silver gallate [P6₃/mmc], in the unit cell of AgAlO₂ by DFT-PBEsol => nearest-neighbor distance averaged over all atoms 1.969 Å, average distance from the Ga site to its 6 nearest neighbors 1.949 Å
Co₂IrTa [P4/mmm] by DFT (r2SCAN) => density of states within about 0.2 eV of the Fermi energy 0.626 states/eV per atom, average electron speed at the Fermi level 3.443 10⁵ m/s
TiMo [Cmmm] by DFT (r2SCAN) => density of states within about 0.2 eV of the Fermi energy 1.131 states/eV per atom, average electron speed at the Fermi level 4.550 10⁵ m/s
ordered Ga₀.₅Al₀.₅N [P3m1], (0001)-plane biaxial strain: +0.5% by DFT-PBE => V/N 11.3 Å^3/atom
ordered WS₀.₂₅Se₁.₇₅ [P3m1], uniaxial strain ε = -2% along [112̄0] by MACE-MPA-0+D3(BJ) (machine-learned potential) => elastic strain energy 5.133 meV atom⁻¹, σ_uniaxial (tensile > 0) -4.139 GPa
Sc3AlN4 [Pm] by DFT-PBE => computed smallest valence-to-conduction band gap at the same k-point 1.677 eV
WTi [Cmmm], (010)-plane biaxial strain: -0.8% by EAM (force field) => elastic strain energy 2.538 meV atom⁻¹, average in-plane stress (tensile positive) -3.067 GPa
hexagonal disilver oxide, uniaxial strain ε = +1% along [112̄0] by DFT-PBEsol => computed bandgap energy 0.00 eV [lab value: unstrained Ag2O (Pn-3m): band gap 1.4 eV (direct, approximate)]
NaBiS2 [P4/mmm], at 3 GPa by DFT (r2SCAN) => computed bandgap energy 0.00 eV [lab value: NaBiS2 (alloy, Fm-3m): band gap 1.4 eV (nanostructure, optical absorption)]
SnSi2O6 [C222] by HSE06@PBE => computed bandgap energy 5.15 eV
alpha-germanium by PET-MAD-S 1.6 (machine-learned potential) => polycrystalline shear modulus in the Voigt-Reuss-Hill approximation 35.94 GPa, modulus of elasticity (Hill average) 89.88 GPa, second-order elastic constant C11 95.34 GPa, second-order elastic constant C12 42.37 GPa, second-order elastic constant C44 44.09 GPa, ν (Hill average) 0.250 [lab value: shear modulus 52 GPa (300 K), Young's modulus 128 GPa, C11 128.53 GPa (single crystal, 293 K, high purity), C12 48.23 GPa (single crystal, 298 K), C44 67 GPa (diamond, single crystal), Poisson's ratio 0.26 (296 K)]
WCr2B3 [Cmcm] by DFT-PBE => formation energy from the elements -0.46 eV per atom